- BeGeN2 in Pna21: a model fitted to full electron-phonon transport (PBEsol, on bands fitted to HSE06's, with spin-orbit coupling) (remark: not converged) optimised power factor S²σ for hole doping (directional mean, model calibrated on full matrix elements) 22 μW/(cm K²)
- GeV2O6 in P-1, triclinic: r2SCAN+U (remark: without scattering by spins) κ_ph,a (300 K, r2SCAN+U BTE) 22.29 W/(m K), lattice contribution to the thermal conductivity along b at 300 K (Peierls–Boltzmann equation, r2SCAN with a Hubbard U correction) 9.05 W/(m K), κ_ph ∥ c (300 K, BTE, r2SCAN with Hubbard U) 10.79 W/(m K), r2SCAN+U Boltzmann-transport lattice thermal conductivity κ_l along the highest-κ direction at 300 K 22.79 W/(m K), orientation-averaged κ_ph at 300 K with all elements monoisotopic (Boltzmann transport, r2SCAN with a Hubbard U correction) 14.02 W/(m K)
- Ca2LaRh in Pnma, (031) surface: DFT (r2SCAN) work function φ 2.68 eV
- AlMoO3 in P21/m: DFT (r2SCAN) volume per atom 11.1 Å³ per atom
- NaMgSb in P4/nmm, tetragonal, temperature: 300: hybrid DFT (HSE06) κ_L along the highest-κ_L direction (BTE, HSE06, 300 K) 2.62 W/(m K), average lattice thermal conductivity without isotope scattering at 300 K from the Boltzmann transport equation using HSE06 2.30 W/(m K), Γ_4ph/Γ_total of heat-carrying modes (300 K, BTE, HSE06) 17.8 %, phonon mean free path at 50% cumulative lattice thermal conductivity at 300 K (BTE, HSE06) 16.1 nm, phonon thermal conductivity along a at 300 K from the BTE with HSE06 force constants 2.62 W/(m K), HSE06 phonon thermal conductivity in the b direction at 300 K from Boltzmann transport theory 2.62 W/(m K)
- alpha-PbO2-type SnO2: DFT (r2SCAN) calculated min. direct gap 2.05 eV; vs observed: SnO2 (Pbcn): band gap = 3.74 eV (film, optical transmission)
- La3Ni2B2N3 in I4/mmm: anisotropic Eliashberg theory in r2SCAN anisotropic Migdal–Eliashberg critical temperature T_c calculated with r²SCAN 1.8 K; vs observed: superconducting temperature = 14 K
- AlSe in P63/mmc, hexagonal: HSE06+D3 magnetization M 0.00 μB per atom
- ZrPdGe in Pnma, orthorhombic: r2SCAN, from the Fermi surface mean intraband plasma frequency 0.94 eV
- chalcopyrite ZnGeP2 in I-42d, tetragonal: r2SCAN with independent particles and HSE06's gap spread in the absorption edge across light polarizations 0.09 eV, high-frequency dielectric constant ε_∞ in the independent-particle approximation 9.91; vs observed: electronic permittivity = 10.07 (chalcopyrite)
- Hf3SnO in Cmcm: DFT (r2SCAN) ρ_calc 12.76 g/cm3, E_hull (compound itself excluded from the hull) 170 meV/atom, cohesive energy E_c 6.29 eV/atom, DOS at the Fermi level 0.48 per eV per atom
- CdSnGeSbP in P1, triclinic: DFT (r2SCAN) r2SCAN electron-phonon coupling constant λ at a doping of 0.1 holes per atom 0.42, logarithmic average phonon frequency ω_log at 0.1 holes per atom in r2SCAN 7.9 meV, r2SCAN superconducting transition temperature from anisotropic theory with 0.1 holes per atom 0.4 K, r2SCAN T_c for p-type doping of 0.1 holes per atom 0.4 K